Q: What does r2SCAN give for tetragonal dimolybdenum nitride (spin polarisation off)?
A: The calculated band gap is 0.00 eV.
Experiment gives Mo2N (phase not stated) a band gap of 0 eV (a metal, no gap).

Q: What does HSE06 give for NaErGeO4 (Pnma) (remark: 4f levels left out)?
A: The calculated band gap is 5.52 eV.

Task: estimate the HSE06 result for BaCdP (C2/m).
Answer: calculated band gap 0.87 eV

Task: estimate the HSE06 result for LuMg2SbO6 (R3).
Answer: calculated band gap 5.21 eV

Task: estimate the G0W0 with spin-orbit coupling result for Cd2SiTe4 (I-42m).
Answer: calculated band gap 2.40 eV

Task: estimate the HSE06 result for dilithium acetylide (Li2C2) (Immm).
Answer: calculated band gap 4.76 eV

Task: estimate the HSE06 result for Ca16N8BrF7 (P-1).
Answer: calculated band gap 3.06 eV

Q: What does r²SCAN+rVV10 give for Al2Si2O7 (P21/c)?
A: The calculated band gap is 5.96 eV.

Task: estimate the r2SCAN result for Zr5N6 (P63/mcm).
Answer: calculated band gap 0.00 eV

Task: estimate the r2SCAN result for ScInS3 (C2/m).
Answer: calculated band gap 1.69 eV

Task: estimate the an optimally tuned hybrid with spin-orbit coupling result for YBO3 (Pnma).
Answer: calculated band gap 8.18 eV

Task: estimate the r²SCANh result for PbMg15Ge8Si8N32 (P1).
Answer: calculated band gap 2.25 eV

Task: estimate the r2SCAN result for CaLaGa3OS6 (P21).
Answer: calculated band gap 3.14 eV

Task: estimate the G0W0 with spin-orbit coupling result for ordered Mg0.8Zn0.2Se (P21).
Answer: calculated band gap 4.08 eV

Q: What does r2SCAN give for HgGa2O4 (Fd-3m)?
A: The calculated band gap is 1.13 eV.

Q: What does HSE06 give for Cs2ThTe3 (C2/m)?
A: The calculated band gap is 2.70 eV.

Task: estimate the HSE06 result for L-antimony(III) oxide fluoride.
Answer: calculated band gap 4.27 eV

Q: What does HSEsol give for BeZnSn2As4 (I-4)?
A: The calculated band gap is 1.21 eV.

Q: What does an optimally tuned hybrid with spin-orbit coupling give for Li2ZrTeO6 (R3)?
A: The calculated band gap is 5.78 eV.
In experiments on Li2ZrTeO6 (R3), the band gap is 4.06 eV.

Q: What does r2SCAN give for Ca2Pd2Ag (Immm)?
A: The calculated band gap is 0.00 eV.

Task: estimate the HSE06 result for SrMg2As2 (P-3m1).
Answer: calculated band gap 1.95 eV

Q: What does vdW-DF3-opt2 give for gamma-gallium monoselenide?
A: The calculated band gap is 0.59 eV.
In the lab, it shows a band gap of 2.0 eV.

Q: What does HSE06 give for thallous tungstate (Tl2WO4) (P-3m1)?
A: The calculated band gap is 4.43 eV.

Task: estimate the GW (G₀W₀@r²SCAN) result for aeschynite-type calcium metatantalate (start: r²SCAN).
Answer: calculated band gap 5.58 eV
As measured, CaTa2O6 (phase not stated) has a band gap of 4.0 eV.